First-principles data

crystal, symmetry, system, functional, result, measured
orthorhombic Pt3Zn3Sn2, "Pmm2, orthorhombic", -2% biaxial strain in the (010) plane, DFT-PBEsol, lattice constant a 4.005 Å; lattice constant b 5.895 Å; lattice constant c 5.629 Å; density 12.73 g/cm³; mean distance to the nearest neighbour 2.626 Å; shortest distance from Sn to its first shell of neighbours 2.743 Å, -
orthorhombic LuFe2SiC, "Cmcm, orthorhombic", -, DFT-PBE, lattice constant a 3.667 Å; lattice constant b 10.38 Å; lattice constant c 6.675 Å, -
hcp Mg, "P63/mmc, hexagonal", -, DFT-PBEsol, lattice constant a 3.188 Å; lattice constant c 5.106 Å; density 1.796 g/cm³; mean distance to the nearest neighbour 3.148 Å; shortest distance from Mg to its first shell of neighbours 3.148 Å; longest distance from Mg to its first shell of neighbours 3.188 Å, "a = 3.209, c = 5.21 Å (298 K), density = 1.74 g/cm³ (hex)"
trigonal In6PAs5, "P3m1, trigonal", -, DFT-r2SCAN, lattice constant a 4.296 Å; lattice constant c 21.02 Å; density 5.409 g/cm³; mean distance to the nearest neighbour 2.621 Å, -
glaserite-type K3NaSe2O8, -, -1.5% uniaxial strain along [1-100], DFT-r2SCAN, lattice constant a 5.782 Å; lattice constant c 7.490 Å; density 3.231 g/cm³; mean distance to the nearest neighbour 1.911 Å; shortest distance from Na to its first shell of neighbours 2.320 Å; longest distance from Na to its first shell of neighbours 2.360 Å, "unstrained K3NaSe2O8 (P-3m1): a = 5.906, c = 7.552 Å (diffraction)"
In5GaP6, P3m1, -, DFT-PBEsol, lattice constant a 4.106 Å; lattice constant c 20.14 Å; density 4.685 g/cm³; mean distance to the nearest neighbour 2.494 Å; shortest distance from Ga to its first shell of neighbours 2.354 Å; longest distance from Ga to its first shell of neighbours 2.468 Å, -
GeTi3O8, R3m, -, DFT-PBEsol, lattice constant a 5.828 Å; lattice constant c 28.65 Å; density 2.035 g/cm³; mean distance to the nearest neighbour 1.776 Å; shortest distance from Ti to its first shell of neighbours 1.799 Å; longest distance from Ti to its first shell of neighbours 1.811 Å, -
tetragonal MoWO5, "I4mm, tetragonal", at 10 GPa, DFT-PBE, lattice constant a 5.245 Å; lattice constant c 8.458 Å; density 5.135 g/cm³; mean distance to the nearest neighbour 1.848 Å, -
Mn3NiN, P4/mmm, -, DFT-PBEsol, lattice constant a 3.692 Å; lattice constant c 3.729 Å; density 7.759 g/cm³; mean distance to the nearest neighbour 2.003 Å; shortest distance from N to its first shell of neighbours 1.846 Å; longest distance from N to its first shell of neighbours 1.865 Å, -
KBiHf2O6, Pmm2, at 5 GPa, DFT-PBEsol, lattice constant a 4.037 Å; lattice constant b 8.209 Å; lattice constant c 4.116 Å; density 8.534 g/cm³; mean distance to the nearest neighbour 2.127 Å; shortest distance from K to its first shell of neighbours 2.820 Å, -
trigonal CrTiNbN3, "P3m1, trigonal", -2% biaxial strain in the (11-20) plane, DFT-PBEsol, lattice constant a 2.972 Å; lattice constant c 7.079 Å; density 7.078 g/cm³; mean distance to the nearest neighbour 2.045 Å; shortest distance from N to its first shell of neighbours 2.007 Å; longest distance from N to its first shell of neighbours 2.176 Å, -
trigonal Ti4Al2CN, "P-3m1, trigonal", -1.5% biaxial strain in the (0001) plane, DFT-PBEsol, lattice constant a 2.959 Å; lattice constant c 13.68 Å; density 4.348 g/cm³; mean distance to the nearest neighbour 2.253 Å; shortest distance from C to its first shell of neighbours 2.067 Å; longest distance from C to its first shell of neighbours 2.067 Å, "unstrained Ti2AlC0.5N0.5 (alloy, hexagonal, P63/mmc): density = 4.2 g/cm³ (polycrystal, experimental density)"
Mg2CdPbO4, P4mm, -, rev-vdW-DF2, lattice constant a 4.001 Å; lattice constant c 7.643 Å; density 5.865 g/cm³; mean distance to the nearest neighbour 2.103 Å, -
orthorhombic Na2GeO3, "Cmc21, orthorhombic", at 10 GPa, DFT-r2SCAN, lattice constant a 10.64 Å; lattice constant b 5.946 Å; lattice constant c 4.586 Å; density 3.814 g/cm³; mean distance to the nearest neighbour 1.875 Å; shortest distance from Ge to its first shell of neighbours 1.706 Å, "Na2GeO3 (Cmc21): a = 10.845, b = 6.224, c = 4.918 Å (diffraction, on the paper's own axes); Na2GeO3 (Cmc21) at ambient pressure: density = 3.31 g/cm³ (295 K)"
tetragonal Sr2HfZrO6, "I4/m, tetragonal", -0.8% biaxial strain in the (001) plane, DFT-PBEsol, lattice constant a 5.680 Å; lattice constant c 8.325 Å; density 6.689 g/cm³; mean distance to the nearest neighbour 2.166 Å; shortest distance from Zr to its first shell of neighbours 2.075 Å; longest distance from Zr to its first shell of neighbours 2.092 Å, -
IrO2, P42/mnm, at 2 GPa, DFT-PBEsol, lattice constant a 4.472 Å; lattice constant c 3.161 Å; density 11.78 g/cm³; mean distance to the nearest neighbour 1.954 Å; shortest distance from Ir to its first shell of neighbours 1.954 Å; longest distance from Ir to its first shell of neighbours 1.990 Å, "IrO2 (P42/mnm) at ambient pressure: density = 11.7 g/cm³; IrO2 (rutile, P42/mnm) at ambient pressure: a = 4.49, c = 3.14 Å"